Simulation summary

OFR2 run on nickel (space group Fm-3m), uniaxial [111] strain of +1.5% finished: net magnetic moment μ = 0.67 Bohr magnetons per atom; vs measured: unstrained Ni (Fm-3m): saturation moment per atom 0.605 μB
SevenNet-l3i5 (machine-learned potential) run on UIrGa5 (space group P4/mmm) finished: mean atomic volume = 18.2 Å³ per atom; vs measured: volume 17.96 Å³/atom (diffraction)
r2SCAN meta-GGA run on bilayer strontium ruthenate (space group I4/mmm), -1.6% equibiaxial strain in (001) finished: cell length a = 3.881 Å, c lattice constant = 20.56 Å, density = 6.188 g/cm3, average nearest-neighbour interatomic distance = 2.112 Å, minimum distance from O to its nearest neighbors = 1.941 Å, maximum distance from O to its first-shell neighbors = 2.014 Å; vs measured: unstrained Sr3Ru2O7 (I4/mmm): a = 3.88, c = 20.68 Å
r2SCAN meta-GGA run on 33R-silicon carbide (space group R3m), -1.2% equibiaxial strain in (10-10) finished: c lattice constant = 82.07 Å, density = 3.291 g/cm3, average nearest-neighbour interatomic distance = 1.870 Å, minimum distance from Si to its nearest neighbors = 1.869 Å, maximum distance from Si to its first-shell neighbors = 1.881 Å, relative change in the (10-10) interplanar spacing = 0.379 %; vs measured: unstrained SiC (33R, R3m): a = 3.073, c = 82.94 Å; unstrained SiC (α, P63mc): density 3.17 g/cm³ (ceramic, sintered with B and Al additions, about 99% dense)
mTASK run on gallium sesquisulfide (space group I41md), uniaxial [001] strain of -1% finished: reciprocal of the direction-averaged inverse hole effective mass = 0.775 m0
CAM-B3LYP run on chalcopyrite magnesium silicon arsenide finished: computed minimum direct band gap = 4.470 eV, median optical transition energy = 7.663 eV; vs measured: band gap 1.83 eV
r²SCAN0 run on chalcopyrite copper indium telluride finished: computed E_gap = 1.84 eV; vs measured: band gap 0.95 eV (chalcopyrite, 298 K)
r2SCAN meta-GGA run on RhCo6 (space group C2/m), (001) biaxial strain, ε∥ = +1.5%, ε⊥ = 0 finished: average nearest-neighbour interatomic distance = 2.489 Å, minimum distance from Co to its nearest neighbors = 2.468 Å, maximum distance from Co to its first-shell neighbors = 2.595 Å